First-principles data

Q: What does r2SCAN+U give for A-type La₂O₃?
A: The shear modulus μ is 43 GPa and the E is 115 GPa.

Task: estimate the r2SCAN result for ZnNi₁₀P₃ in P3̄m1.
Answer: mass per unit volume 8.06 g/cm³, energy above the lowest-energy combination of other phases -13 meV atom⁻¹, atomisation energy per atom 4.58 eV/atom and density of states at the Fermi level 0.46 per eV per atom

Q: What does spin-polarised G₀W₀@HSE06 give for CrAlCl₆ in C2?
A: The separation between the conduction band edge and the lowest unoccupied d level in G₀W₀ starting from HSE06 is 0.00 eV.

Q: What does the RPA on formation and cohesion (on r2SCAN's orbitals) give for CaAl4O7 in C2/c?
A: The formation energy from exact exchange plus RPA correlation (EXX+RPA) is -3.39 eV/atom and the cohesive energy E_coh from ACFDT-RPA is 6.03 eV/atom.
As measured, CaAl4O7 (C2/c) has a formation enthalpy of -3.4485 eV/atom (298 K).

Q: What does the RPA on the bulk modulus (on r2SCAN's orbitals) give for Mo₂Ta in I4/mmm?
A: The RPA bulk modulus is 250 GPa.

Task: estimate the r2SCAN result for LaSiAs3 in Pna21.
Answer: shear modulus μ 37 GPa and E 92 GPa

Q: What does r2SCAN give for Al₅As₃S₃(100) in Pmm2?
A: The E_surf is 0.7 J/m^2.

Task: estimate the r2SCAN result for PtLaSi₂ in Cmcm.
Answer: volume 20 Å^3/atom

Task: estimate the r2SCAN result for GaMg(130) in I4₁/a.
Answer: E_surf 0.7 J/m^2

Q: What does PBEsol+DMFT at 600 K with a fixed double counting give for Cu3Ru4O12 in Im-3 (double counting: fixed, bands: pbesol, kelvin: 600)?
A: The spectral weight on magnetic ions normalised to the total at the poorer edge of the DMFT energy gap, assigned 0 if there is no gap or a broad band sets it is 0.00 %.

Task: estimate the r2SCAN+DMFT at 600 K with a fixed double counting, paramagnetic result for Al₈Fe₄Nd in I4/mmm (remark: 4f levels left out; 4f moments left out).
Answer: PM-state E_gap (DMFT) 0.0 eV, DMFT instantaneous local magnetic moment 1.919 Bohr magnetons and DMFT local moment m_loc on long timescales 1.00 Bohr magnetons

Q: What does r2SCAN+DMFT on the frontier bands at 600 K give for Ge₂MoO₆ in C2/c?
A: The instantaneous m_loc along one axis (DMFT, frontier bands) is 2 Bohr magnetons.

Task: estimate the r2SCAN+U result for Al₂FeO₄ in I4₁/amd.
Answer: shear modulus μ 86 GPa and E 227 GPa
In the lab, Al2FeO4 (hercynite spinel, Fd-3m) shows a shear modulus of 84 GPa.

Task: estimate the G₀W₀@HSE06 result for V₂SnO₆ in C2/m.
Answer: minimum direct quasiparticle gap within a single spin channel (G_0W_0, HSE06 starting point) 2.40 eV, splitting between majority- and minority-spin conduction band edges in HSE06-based G0W0 0.00 eV, QP energy gap Eg from HSE06-based G0W0 2.36 eV and exchange splitting of the valence band maximum from G0W0 on top of HSE06 0.00 eV

Task: estimate the r2SCAN result for xenotime YPO₄(100) in I4₁/amd.
Answer: E_surf 0.8 J/m^2

Task: estimate the r2SCAN result for full-Heusler MnNi₂Sb(111).
Answer: E_surf 1.3 J/m^2

Q: What does r2SCAN give for MgSc2S4 in Fd-3m?
A: The volume is 22 Å^3/atom.
In experiments on MgSc2S4 (Fd-3m), the volume is 21.43 Å³/atom (diffraction).

Task: estimate the HSE06 result for Li4InF7 in P-1.
Answer: calculated E_gap 7.6 eV

Q: What does GW (G₀W₀@r2SCAN) give for Cd₄Se₃S in Pmn2₁?
A: The calculated E_gap is 1.9 eV.

Q: What does r2SCAN give for the (110) face of Tl-1201 (CuSr₂TlO₅) in P4/mmm?
A: The E_surf is 0.8 J/m^2.

Task: estimate the r2SCAN result for Mn₂BaGe₂ in I4/mmm.
Answer: mass per unit volume 5.94 g/cm³, energy above the lowest-energy combination of other phases -60 meV atom⁻¹, atomisation energy per atom 3.74 eV/atom and density of states at the Fermi level 0.18 per eV per atom

Q: What does r2SCAN+U give for MgHgO2 in R-3m?
A: The E_f is -1.8 eV/atom.

Q: What does r2SCAN give for CoHfGe in Pnma (spin-restricted)?
A: The bulk elastic modulus is 178 GPa.

Task: estimate the PBEsol+DMFT at 600 K result for Ir₃Sr₂O₈ in C2/m.
Answer: spectral weight on magnetic ions normalised to the total at the poorer edge of the DMFT energy gap, assigned 0 if there is no gap or a broad band sets it 0.00 %